Simulation summary

compound & space group & case & functional & remark & result & experiment \\
\hline
C$_{2}$H$_{8}$Cl$_{2}$N$_{4}$O$_{2}$Zn & No. 2 & - & DFT (PBEsol) & - & electron effective mass 0.67 m0 & - \\
SbSe$_{2}$ & No. 12 & +3% biaxial (001) strain at constant perpendicular cell length & rev-vdW-DF2 & - & strain energy E$_{s}$ 8.441 meV per atom; mean in-plane stress (negative in compression) 1.517 GPa & - \\
ordered Mg$_{0.2}$Zn$_{0.8}$S$_{0.8}$Se$_{0.2}$ & No. 44 & - & DFT (PBEsol) & - & formation energy -0.89 eV atom⁻¹ & - \\
Kr & Fm-3m & - & GLLB-SC & doubtful: the result may owe much to the strain of another method's geometry & hole effective mass m$_{h}$* harmonically averaged over directions 3.394 m0 & - \\
Ti$_{3}$Ga$_{5}$ & No. 47 & - & hybrid DFT (HSE06) & - & D(E) averaged from about 0.2 eV below to about 0.2 eV above E$_{F}$ 0.321 states/eV per atom & - \\
NbCd$_{3}$ & No. 221 & - & WC & - & formation energy 0.08 eV atom⁻¹ & - \\
Ti2AuAg & Pmma & - & DFT (r2SCAN) & - & formation energy -0.28 eV atom⁻¹ & - \\
ordered MoSe$_{0.75}$Te$_{1.25}$ & No. 8 & - & DFT (LDA) & doubtful: it includes the strain energy of another functional's geometry & formation energy -0.38 eV atom⁻¹ & - \\
La$_{4}$GeP$_{2}$Se & No. 74 & - & DFT (r2SCAN) & - & volume per atom 28.7 Å³ per atom & - \\
Mo$_{3}$PtS$_{7}$Te & No. 6 & -1.2% uniaxial deformation along [100] & rev-vdW-DF2 & doubtful: the average over energy may be far from the value at the Fermi level itself, and can even change the other way & D(E) averaged from about 0.4 eV below to about 0.4 eV above E$_{F}$ 0.164 states/eV per atom & - \\
ordered Si$_{0.5}$Ge$_{0.5}$ & No. 186 & - & hybrid DFT (HSE06) & - & elastic stiffness constant C$_{33}$ 198.2 GPa; elastic stiffness constant C$_{44}$ 54.35 GPa; Hill-averaged Poisson ratio 0.199; empirical Vickers hardness estimate 9.726 GPa; aggregate compressional wave velocity V$_{P}$ 6.604 km s⁻¹; speed of sound (shear waves, polycrystal) 4.050 km s⁻¹ & - \\
FeCuSb2O6 & R3 & - & HLE17 & doubtful: the cells may be in different spin or electronic states, so their differences needn't come from the stated change & calculated bandgap 0.00 eV & - \\
Sc$_{3}$Au$_{2}$In & No. 123 & - & DFT (r2SCAN) & - & elastic stiffness constant C$_{33}$ 112.0 GPa; elastic stiffness constant C$_{44}$ 53.08 GPa; Hill-averaged Poisson ratio 0.329; aggregate compressional wave velocity V$_{P}$ 4.085 km s⁻¹; speed of sound (shear waves, polycrystal) 2.061 km s⁻¹; Debye temperature from elastic wave velocities 251.5 K & - \\
titanium nitride bromide & No. 166 & -0.75% biaxial strain parallel to (0001) & PET-OMat-S+D3(BJ) (machine-learned potential) & - & volume per atom 15.8 Å³ per atom & unstrained TiNBr (Pmmn): volume = 18.26 Å³/atom (diffraction) \\
manganese ditelluride & No. 64 & -1.6% biaxial strain parallel to (001) & rev-vdW-DF2 & - & strain energy E$_{s}$ 2.259 meV per atom; mean in-plane stress (negative in compression) -0.856 GPa & - \\
Ba$_{5}$Sb$_{2}$OSe & No. 123 & - & MS-B86bl & - & threshold energy for strong absorption (10 per micrometer) 1.764 eV; power reflection coefficient at 589 nm 30.88 %; refractive index at 589 nm 3.221; extinction coefficient at 589 nm 0.907; refractive index at 193 nm 1.210; extinction coefficient at 193 nm 1.621 & - \\